First-principles data

InGaNAs (space group R3m, No. 160)
functional: vdW-DF
calculated band gap: 0.00 eV

Tl4V2O7 (thallium vanadium oxide) (space group P-3m1, No. 164)
functional: DFT (PBE)
calculated band gap: 2.58 eV

SrZrN2 (space group R-3m), -0.8% biaxial strain in the (0001) plane
functional: SCAN
calculated band gap: 0.47 eV

Ti-Nb-Rh-Al compound TiNb3Rh6Al2 (space group P-3m1, No. 164)
functional: DFT (PBEsol)
calculated band gap: 0.00 eV

CaPbHf2O6 (calcium lead hafnium oxide) (space group Pmm2, No. 25)
functional: PBE0@PBE
calculated band gap: 5.39 eV

GaBO2Se (space group Ima2, No. 46)
functional: HSE06@PBE
calculated band gap: 1.74 eV

La2BiAlO6 (lanthanum bismuth aluminum oxide) (space group C2/m, No. 12)
functional: r2SCAN meta-GGA
calculated band gap: 2.76 eV

SiIn (space group I-4m2, No. 119)
functional: optB86b-vdW
calculated band gap: 0.00 eV

Ru-Fe-Sn compound Ru2FeSn (space group Fm-3m, No. 225)
functional: AM05
calculated band gap: 0.00 eV

ordered GaAs0.75P0.25 (space group P-43m, No. 215)
functional: DFT (PBE)
calculated band gap: 0.80 eV
experiment: GaAs0.75P0.25 (alloy, F-43m): band gap = 1.72 eV (film, photoluminescence)

GaP, sheet
functional: HSE03
calculated band gap: 1.98 eV

Zr3Si5C8 (space group P3m1), +2% uniaxial strain along [0001], other dimensions held
functional: DFT-LDA
calculated band gap: 0.69 eV

K2WO4 (potassium tungsten oxide) (space group C2/m, No. 12)
functional: r2SCANh
calculated band gap: 6.02 eV

Au-Cu-In compound Au2CuIn (space group P4/mmm, No. 123), (001)-plane biaxial strain: +3%
functional: DFT (PBE)
calculated band gap: 0.00 eV

CdI2-type CoBr2
functional: HSE06 hybrid DFT
calculated band gap: 3.32 eV
experiment: CoBr2 (P-3m1): band gap = 3.0 eV (film, 1 layer, scanning tunnelling spectroscopy)

ScAlO3 (scandium aluminum oxide) (space group R3c, No. 161)
functional: DFT (PBEsol)
calculated band gap: 4.64 eV